When CaTe (Fm-3m) is measured, the volume is 31.93 Å³/atom (diffraction). GGA-PBEsol predicts that NaCl-type calcium telluride has a volume of 31.2 A^3/atom.

HSE gives triclinic Hf3Sr3Sb2P4 (P-1) (with the lattice vectors of Ba3Hf3Sb2P4) a theoretical band gap of 0.00 eV.

PET-MAD-S 1.6 (machine-learned potential) gives rhombohedral Be3Cd2S3Se2 (R3m) an enthalpy of formation of -0.82 eV per atom.

r2SCAN+SOC gives rhombohedral Hg7STe6 (R-3m) (remark: doubtful: it includes the strain energy of another functional's geometry) an enthalpy of formation of -0.07 eV per atom.

MACE-MPA-0 (machine-learned potential) predicts that orthorhombic ordered Mg0.25Cd0.5Zn0.25O (Imma) has a volume of 11.7 A^3/atom.

GGA-PBEsol gives tetragonal CuTaGe (P4/nmm) a bulk modulus B0 of 193 GPa.

GGA-PBEsol gives monoclinic ordered Mg0.25Cd0.25Zn0.5Te0.25Se0.75 (Cm) ([010]–[001] shear strain: +1.5%) (remark: doubtful) a static dielectric constant of 10.1.

GAM predicts that tetragonal AlGaAgCuO4 (I-4) has an enthalpy of formation of -1.32 eV per atom.

optB88-vdW gives PdGe (P4/nmm) an enthalpy of formation of -0.30 eV per atom.

LDA gives rhombohedral Ta5C2Ge2Sn (R3m) (remark: doubtful: it includes the strain energy of another functional's geometry) an enthalpy of formation of 0.30 eV per atom.

In experiments on Sn (I41/amd), the highest zone-centre phonon is 126.6 cm⁻¹ (β-Sn, Γ5 mode, zero-pressure value of fit to pressure data, Raman spectroscopy). GFN1-xTB (tight binding) predicts that β-tin (remark: without LO-TO splitting) has a highest Γ-point phonon frequency of 208 1/cm.

GGA-PBEsol predicts that KAsF4 (C2) (+1.5% biaxial strain in the (001) plane) has a static dielectric constant of 7.3.

GGA-PBEsol predicts that tetragonal ordered InP0.25As0.5Sb0.25 (I-4) has a volume of 29.0 A^3/atom.

LDA gives tetragonal BSb (boron antimonide) (P42/mnm) a volume of 18.2 A^3/atom.

PBEsol+SOC gives CoMn7 (Fm-3m) (on the lattice of CoNi7) a theoretical band gap of 0.00 eV.

r2SCAN+SOC gives trigonal Li2Pt3 (P-3m1) an enthalpy of formation of -0.49 eV per atom.